DFT results

Calculations on CaHBr [P4/nmm] with LDA (VWN) yield a computed lowest direct bandgap of 3.652 eV.
Calculations on Al5PSb4 [Imm2] with PET-OMat-S (machine-learned potential) yield a V/N of 28.0 A^3/atom.
Calculations on VSeO4 [P21/c] with PBEsol yield a maximum local spin moment of 0.646 μB.
With PBE, we obtain for Rh2CaO4 [Fd-3m] a m_h* (harmonic average over directions) of 2.340 m_e.
Calculations on Cu3Ni2(001) [C2/m] (10.6 Å film) with PW91 (remark: doubtful: it includes the strain energy of another functional's geometry) yield a specific surface energy of 2.48 J m⁻².
Calculations on the (0001) face of sapphire (Al2O3) (6.6 Å film) with PBE yield a specific surface energy of 1.46 J m⁻². As measured, Al2O3 (R-3c) has a mean surface energy of 1 J/m² (from equilibrium with liquid nickel, sessile drop).
With HSE03, we obtain for rock-salt ScN(001) (11.3 Å film) a valence band maximum below the vacuum level of 3.98 eV.
Calculations on wurtzite BN(11-20) (8.9 Å film) with PBEsol (remark: doubtful: it includes the strain energy of another functional's geometry) yield a specific surface energy of 2.53 J m⁻².
With LDA, we obtain for MoZrCN [P3m1] (remark: without LO-TO splitting) a highest optical phonon frequency at Γ of 739 cm-1.
With r2SCAN+rVV10, we obtain for 4H-SiC a computed energy band gap of 2.57 eV. In the lab, SiC (P63mc) shows a band gap of 3.2 eV (4H, scanning tunnelling spectroscopy).
With PBEsol, we obtain for C14 Os2Zr(10-10) (13.4 Å film) a specific surface energy of 3.05 J m⁻².
Calculations on Se replacing Cl (SeCl) in ZrPCl [P3m1] (under +0.8% of biaxial strain in the (0001) plane, 1 in 9) with PBE+D3(BJ) yield a unit cell dimension a of 3.691 Å, a lattice constant c of 5.824 Å, an average nearest-neighbor distance at the 3-coordinate dopant site of 2.724 Å and a change in cell volume per atom of -1.280 %.
With PBEsol, we obtain for Sr2CN2Cl2(010) [C2/m] (6.3 Å film) a valence band maximum below the vacuum level of 4.66 eV.
With HSE06@PBE, we obtain for the (100) surface of Ga2SeS [Pmn21] (7.5 Å film) a conduction band minimum below the vacuum level of 4.18 eV.
Calculations on Ta2LiNaO6 [R3] with LDA (remark: doubtful: it includes the strain energy of another functional's geometry) yield a ΔE_mix vs. R-3 LiTaO3 and R-3 NaTaO3 of 8.330 meV atom⁻¹.
With PBEsol, we obtain for Ir2MoZrSi2(100) [Pmn21] (5.7 Å film) a specific surface energy of 2.87 J m⁻².
Calculations on Al replacing Si (AlSi) in alpha-Ti3C2Si (1 in 8) with r2SCAN yield a substitution energy of 0.29 eV.
Calculations on Ti2SeS [Imm2] with rVV10 (remark: doubtful) yield a mean Fermi velocity ⟨v_F⟩ of 2.495 10⁵ m/s.
With PBE, we obtain for TiZr3Ba4O12 [Im-3m] (remark: doubtful: it includes the strain energy of another functional's geometry) a ΔE_mix vs. Pm-3m BaTiO3 and Pm-3m BaZrO3 of 7.006 meV atom⁻¹.
Calculations on CsCl-type AlCo(110) (9.9 Å film) with r2SCAN yield a work function of 4.92 eV.
With PBEsol, we obtain for TaSiC2 [R3m] a V/N of 12.1 A^3/atom.
With PBEsol+D3(BJ), we obtain for a sheet of In3GaTe4 [Pm] (1 layer) a CBM effective mass of 0.16 m_e.
Calculations on an isolated sheet of PtSnS4 [P2/m] (1 layer) with PBE yield a computed lowest direct bandgap of 1.738 eV.
With PBE, we obtain for NbO [Pm-3m] a D(E) averaged from about 0.4 eV below to about 0.4 eV above E_F of 0.387 states/eV per atom.